First-principles data

Ga3B5N6As2 (Pmm2); vdW-DF-cx; density of states N(E) averaged over approximately EF ± 0.4 eV 0.223 states/eV per atom
SrCu4Sn2 (I4/mcm), +2.4% biaxial strain in the (001) plane; PET-MAD-S 1.6 (machine-learned potential); strain energy 10.04 meV per atom; average of the two in-plane principal stresses (tension taken as positive) 3.496 GPa
L12 Fe3Ge, +3% biaxial strain parallel to (001), zero out-of-plane strain; TM; density of states N(E) averaged over approximately EF ± 0.2 eV 0.739 states/eV per atom; mean magnitude of the group velocity on the Fermi surface 2.999 10⁵ m/s; spin polarisation near the Fermi level -9.76 %; maximum site-projected spin moment 2.364 Bohr magnetons; strain energy 25.04 meV per atom; average of the two in-plane principal stresses (tension taken as positive) 9.965 GPa [experimental value: unstrained Fe3Ge (Pm-3m): ordered moment = 2.2 μB (for Fe, magnetization and Mossbauer spectroscopy)]
InScZnO4 (R3m); revTPSS; effective mass of electrons 0.25 mₑ
hcp Cd, under 4.5 GPa pressure; PET-OMAD-S (machine-learned potential); volume per atom 19.5 Å^3/atom [experimental value: Cd (P63/mmc) at ambient pressure: volume = 21.59 Å³/atom (diffraction)]
ScAgCu2F8 (I-4, No. 82); LDA; total magnetic moment per atom 0.00 μB per atom
Sn2Si4C5Ge (Pmm2, No. 25), under 15 GPa pressure; PBEsol; volume per atom 12.2 Å^3/atom
YIn2As3 (I4/mmm, No. 139); r²SCAN; density of states N(E) averaged over approximately EF ± 0.2 eV 0.364 states/eV per atom
CsKPdSi2 (P3m1), on the lattice of CsRbPdSi2; r²SCAN; effective mass of electrons 0.34 mₑ
CrFeIr2 (Pmmm, No. 47); r²SCAN (remark: doubtful: it relaxed to a cell whose proportions differ from the given one's by over 8%); bulk modulus 234 GPa
Y2Co4In3 (P-3m1, No. 164); r²SCAN; unit-cell parameter a 4.654 Å; c 8.677 Å; density ρ 7.732 g/cm³; mean distance to the closest neighbouring atom 2.640 Å
RhPdNi2Si2 (P4mm, No. 99); PET-OMat-S (machine-learned potential); volume per atom 12.6 Å^3/atom
Y2ScZn6Al6 (Fmmm, No. 69), uniaxial strain ε = -1.2% along [001]; r²SCAN; density of states N(E) averaged over approximately EF ± 0.4 eV 0.256 states/eV per atom; strain energy 1.261 meV per atom; uniaxial stress σ (positive in tension) -1.940 GPa
VPbO2 (R-3m, No. 166); r²SCAN; density of states N(E) averaged over approximately EF ± 0.2 eV 0.513 states/eV per atom; mean magnitude of the group velocity on the Fermi surface 3.011 10⁵ m/s; spin polarisation near the Fermi level 85.73 %; maximum site-projected spin moment 1.581 Bohr magnetons
Nb2WSi3C6 (P3m1, No. 156); HSE06 (remark: doubtful: it includes the strain energy of another functional's geometry); ΔHf 0.04 eV atom⁻¹
Ca3Mg6Sb2NAs3 (P31m); TPSS; effective mass of electrons 0.17 mₑ
Mg4N2Se (Cmcm, No. 63); r²SCAN; theoretical direct gap Eg,dir 1.737 eV
Ti3Rh6Fe2Co (C2/m, No. 12); r²SCAN; total magnetic moment per atom 0.85 μB per atom
Nb2Cu3 (I4/mmm, No. 139); PET-OMat-S (machine-learned potential); lowest optical phonon frequency at Γ (imaginary shown as negative) 122.7 cm-1
Na4AuI2Cl (P-1); r²SCAN; hole conductivity effective mass (directional harmonic mean) 1.046 mₑ
C8H6N2S6 (P2_1/c, No. 14); r2SCAN+D3(BJ)-ATM; hole conductivity effective mass (directional harmonic mean) 1.072 mₑ
BaCaSr2Zn2Bi4 (Cm, No. 8), ε_biax = +3% in the (001) plane; PET-OMat-S (machine-learned potential); volume per atom 35.7 Å^3/atom
Pd3Cu3Au2 (Cmmm, No. 65), ε_biax = +2% in the (001) plane; SevenNet-l3i5 (machine-learned potential); strain energy 4.090 meV per atom; average of the two in-plane principal stresses (tension taken as positive) 2.057 GPa
Ti2MoCo6Ni3 (R3m); LDA; density of states N(E) averaged over approximately EF ± 0.4 eV 1.023 states/eV per atom